Simulation summary

At the LDA level, a sheet of HfSe2 (space group P6_3/mmc) (3L) shows an electron affinity of 5.92 eV.
According to PBEsol, the (110) surface of Cu (space group Fm-3m) (7.6 Å film) has a work function of 4.55 eV. As measured, it has a work function of 4.7 eV (fcc, (110) face).
According to SCAN, a neutral Ga antisite on the As site (next to 1 Al and 3 Ga) in AlGa2As3 (space group P3m1) (in-plane biaxial strain of +3%, (0001) orientation (pseudocubic {111}), 24-atom simulation cell) (remark: doubtful: the moment doesn't fit the electron count, so bands are partly filled on this k-mesh) has a calculated gap between filled and empty levels of 0.000 eV.
According to LDA, wurtzite GaP (space group P6_3mc) (-1.5% biaxial strain in the (0001) plane) has a calculated widest gap near the Fermi level of 1.254 eV and a calculated gap between filled and empty levels of 1.254 eV. Experimentally, GaP (P63mc) has a band gap of 2.19 eV (nanostructure, film, 10 K, photoluminescence excitation).
At the PBEsol level, a (100)-oriented surface of Mg2Ge3O8 (space group C2/m) (d_slab = 4.9 Å) shows an electron affinity of 2.01 eV.
At the rev-vdW-DF2 level, SnPbGe2 (space group Pmn21) shows a calculated band gap of 0.00 eV.
According to LDA, a (001)-oriented surface of Sn4Pt (space group Ccce) (d_slab = 6.4 Å) has a mean distance to the nearest neighbour of 2.627 Å, a distance between the film's outermost nuclei of 5.009 Å and a shortest distance between two atoms of 2.603 Å.
At the PBEsol level, the (001) surface of MoSi (space group P213) (4.8 Å film) shows a surface energy of 2.33 J/m².